Simulation summary

r2SCAN meta-GGA predicts that Ru$_9$B$_7$P [Pm] has a formation energy of -0.29 eV/atom.
r2SCAN meta-GGA predicts that Be3O(CN2)2 [P3m1] has a net magnetic moment of 0.00 μB/atom.
HSE06 hybrid DFT gives lithium nickel oxide (LiNiO$_2$) [P2$_1$/c] a band gap by HSE06 of 2.17 eV. As measured, LiNiO2 (R-3m) has a band gap of 0.4 eV (powder).
r2SCAN meta-GGA predicts that HfMoO$_4$(TeO$_3$) [P2$_1$/c] (without spin polarization) has a volume of 15.2 Å³/atom.
DFT (PBE) gives LiMgPS$_4$ [I-4] a net magnetic moment of 0.00 μB/atom.
r2SCAN meta-GGA predicts that HfNiP [Pnma] has a formation energy of -1.11 eV/atom.
the RPA on formation and cohesion (on PBEsol's orbitals) predicts that Mg$_2$Ru$_5$Sn$_2$Sb [C2/m] has a cohesive energy by the RPA of 4.62 eV per atom.
DFT (PBE) gives BaMg2Ge2 [I4/mmm] a shear modulus of 33 GPa and a Young's modulus of 79 GPa.
r2SCAN meta-GGA gives CsAu$_3$O$_4$ [C2/m] a volume of 22.5 Å³/atom.
r2SCAN+rVV10 predicts that PbThF$_6$ [C2] has a net magnetic moment of 0.00 μB/atom.
r2SCAN meta-GGA predicts that Ag$_2$AuIn$_4$Sn$_2$ [I4/mmm] has a volume of 24.4 Å³/atom.
r2SCAN meta-GGA gives NaMn2AsS [P4mm] a volume of 22.8 Å³/atom.